Simulation summary

According to HSE06@PBE, BaB2S4 (Cc) (+2.4% biaxial strain in the (100) plane, other dimensions held) has a theoretical band gap of 3.64 eV.
According to vdW-DF-cx, Mo6PtNi (P4/mmm) (on the lattice of Fe6PtNi) has a theoretical band gap of 0.00 eV.
According to SCAN, In2Al3P2As3 (R3m) (-1.5% biaxial strain in the (11-20) plane, other dimensions held) has a theoretical band gap of 1.10 eV.
As measured, Mo0.5W0.5Se2 (monolayer, P63/mmc) has an optical gap of 1.63 eV (monolayer, 12 K, photoluminescence). According to LDA, WMoSe4 (P-6m2) (-2% biaxial strain in the (0001) plane) has a theoretical band gap of 0.89 eV.
At the GLLB-SC level, Na2TaNbO6 (Fm-3m) (+2% uniaxial strain along [110]) shows a theoretical band gap of 4.09 eV.
At the PBEsol level, CsPbI3 (Pm-3m) (on the lattice of CsPbBr3) shows a theoretical band gap of 0.43 eV.
According to PBEsol, Al5InGa2Sb2As6 (Pm) has a theoretical band gap of 0.55 eV.
At the HSE06 level, CuAgCr2Ti2S8 (Imm2) (+1% uniaxial strain along [100]) shows a theoretical band gap of 0.51 eV.